Calculated properties

- Li3NiCoMnO6 (#5): r²SCAN (remark: the highest polar mode's) zone-centre transverse optical phonon frequency 609 cm^-1
- LaNiO2 (P4/mmm): vdW-DF-cx bulk modulus 163 GPa
- Cr3B4 (chromium boride) (#71): MS2 ΔE_f -0.33 eV atom⁻¹; vs experiment: formation enthalpy = -281.2 kJ/mol (orthorhombic, 298 K)
- CdO (cadmium oxide) (#225): optB88-vdW (remark: without LO-TO splitting) ω_max(Γ) 247 cm^-1; vs experiment: highest zone-centre phonon = 262 cm⁻¹ (rocksalt, infrared measurements)
- BiMn2O5 (bismuth manganese oxide) (#55): BLYP a-axis lattice constant 7.735 angstrom, lattice parameter b 8.675 angstrom, lattice constant c 5.834 angstrom; vs experiment: a = 7.53, b = 8.528, c = 5.754 Å (orthorhombic Pbam, phase P1 (magnetic ground state), 10 K, synchrotron powder XRD, on the paper's own axes)
- K3Ta2AsS11 (#9): optB88-vdW calculated E_gap 1.78 eV; vs experiment: optical gap = 2.21 eV (powder, electronic absorption spectroscopy)
- Ba2Cu3O4Cl2 (#139): r2SCANh volume per atom 19.3 Å³ per atom; vs experiment: volume = 19.10 Å³/atom (diffraction)
- CeTe3 (Cmcm): GGA-PBE (remark: in its own antiferromagnetic order) magnetic moment 0.00 μB per atom